Calculated properties

compound	symmetry	system	theory	remark	result	experiment
Mo2S3Te	C2/m	sheet, 2 layers	DFT-LDA	-	calculated bandgap energy 1.16 eV	-
K2BaCr2O8	#166	-	HSE06 hybrid DFT	-	calculated widest band gap in the vicinity of the Fermi level 4.482 eV; calculated ε(lowest unoccupied) − ε(highest occupied) 4.482 eV	-
α-V2O5	Pmmn	Fe substituting for V, 1 in 8	TM	-	total spin moment per cell 3 Bohr magnetons; maximum atom-resolved spin moment 1.912 Bohr magnetons	-
TaCo6Al	#123	-	PBEsol+DMFT	-	calculated bandgap energy 0.00 eV	-
Ir4NiCuGa2	#123	Fe replacing Ni (Fe(Ni)), 1 in 4	DFT (PBEsol)	-	electronic DOS in a window of about ±0.4 eV centered on the Fermi energy 0.826 states/eV per atom; electron spin polarization in an energy window around EF -4.63 %; total spin moment per cell 8.851 Bohr magnetons; maximum atom-resolved spin moment 3.163 Bohr magnetons	-
Sc4GeS3	-	thin (100)-oriented layer, about 8 Å thick, with Y for the outermost Sc	HSE12	doubtful: this k-mesh is coarse for a metal	vacuum work function 2.82 eV	-
Co2PtNiCu4	P3m1	-	DFT (PBEsol)	-	c13 117.5 GPa; c33 326.7 GPa; c44 53.16 GPa; maximum atom-resolved spin moment 1.671 Bohr magnetons; νH 0.331; polycrystalline longitudinal elastic wave velocity vl 5.245 km s⁻¹	-
Sc3Ru3Ge2Si	#189	(10-10) face, 6.0 Å film	r2SCAN+SOC	-	vacuum work function 3.92 eV	-
MnRh5In4	P4/mmm	(110) surface, 8.9 Å film	optB88-vdW	-	net spin moment 0.41 μB per atom	-
Fe2PdNi	#139	(100) face, 9.0 Å film	r2SCAN meta-GGA	-	electronic DOS in a window of about ±0.2 eV centered on the Fermi energy 0.698 states/eV per atom; electron spin polarization in an energy window around EF -57.05 %; maximum atom-resolved spin moment 3.326 Bohr magnetons	-
MgLa2SnO6	#148	(11-20) face, 5.7 Å film	optB88-vdW	-	VBM depth below vacuum 5.81 eV	-
Ba2Mg6Sn3	#189	(10-10) face, 15.1 Å film	DFT (PBEsol)	-	vacuum work function 3.14 eV	-
Au2SnSb2	R-3m	(10-11) surface, 10.6 Å film	PET-OMat-S (machine-learned potential)	-	specific surface energy 0.56 J m⁻²	-
ScTiIr	-	(001) film, about 8 Å thick (on the ordered crystal's own axes), with La for the outermost Sc	HSE06 hybrid DFT	-	net spin moment 0.26 μB per atom	-
U2N2S	#164	-	r2SCAN meta-GGA	-	electronic DOS in a window of about ±0.4 eV centered on the Fermi energy 0.871 states/eV per atom; electron spin polarization in an energy window around EF 98.01 %; maximum atom-resolved spin moment 1.583 Bohr magnetons	ordered moment 1.4 μB (for U, at 4 K, by neutron diffraction)
Mg2PdO4	#74	neutral Mg vacancy (V(Mg)) (4-fold site), 56-atom cell	RS-DDH	doubtful	calculated widest band gap in the vicinity of the Fermi level 1.527 eV	-
MgY2HfO6	#14	-	HSE06 hybrid DFT	-	calculated widest band gap in the vicinity of the Fermi level 6.423 eV; calculated ε(lowest unoccupied) − ε(highest occupied) 6.423 eV	-
FrK2F3	#164	-	DFT (PBEsol)	-	E_f -2.63 eV atom⁻¹	-
CsK2CdF5	Immm	-	HSEsol	-	electron band mass 0.52 m₀	-
LaIr2Ga2	#129	(100) face, 6.4 Å film	MS-PBEl	-	vacuum work function 3.93 eV	-
ordered In2.5Ga0.5F4	#82	-	r2SCAN meta-GGA	-	unit-cell edge length a 7.321 Å; c-axis length 10.39 Å	-
SnS2	R-3m	Ca substituting for Sn (site 2 of 2), 1 in 12	RS-DDH	doubtful: the cell, or its vacuum, may be too small for this result	calculated widest band gap in the vicinity of the Fermi level 0.890 eV; calculated ε(lowest unoccupied) − ε(highest occupied) 0.883 eV; maximum atom-resolved spin moment 0.506 Bohr magnetons	undoped SnS2 (CdI2 type, P-3m1): band gap 2.21 eV (indirect, optical absorption)
SnGe4C	#119	(100) face, 3.8 Å film, hydrogen-capped	HSE06 hybrid DFT	-	CBM depth below vacuum 3.61 eV	-
MoPt4	#139	(110) face, 5.8 Å film	PET-OMAD-S (machine-learned potential)	-	specific surface energy 2.46 J m⁻²	-
Ru2BiO6	#162	(11-20) face, 5.2 Å film	HSE06 hybrid DFT	-	electronic DOS in a window of about ±0.2 eV centered on the Fermi energy 0.403 states/eV per atom	-
NaTl2AlF6	Fm-3m	-	HSEsol+SOC	-	electron band mass 0.50 m₀	-
titanium(II) bromide	#12	ultrathin sheet, 4 layers	rVV10	-	cleavage energy 0.34 J m⁻²	-
ordered PtSe1.5Te0.5	#10	-	r2SCAN+rVV10	-	electronic DOS in a window of about ±0.4 eV centered on the Fermi energy 0.262 states/eV per atom	-
strontium thioaluminate	#97	-	DFT (PBEsol)	-	electron band mass 0.45 m₀	-
YFe6Ga6	#71	neutral Fe vacancy (V(Fe)) (site 2 of 2), 26-atom cell, from the pure elements	r2SCAN meta-GGA	doubtful	formation energy E_f 1.87 eV	-
TaRuRhGe	#119	-	PET-OMat-S (machine-learned potential)	-	lowest q = 0 optical phonon frequency ν_opt (minus sign if imaginary) 92.84 cm⁻¹	-
Y2VIr3	#166	neutral Ir vacancy (Vac(Ir)), 24-atom cell, from the pure elements	r2SCAN meta-GGA	-	formation energy E_f 3.35 eV	-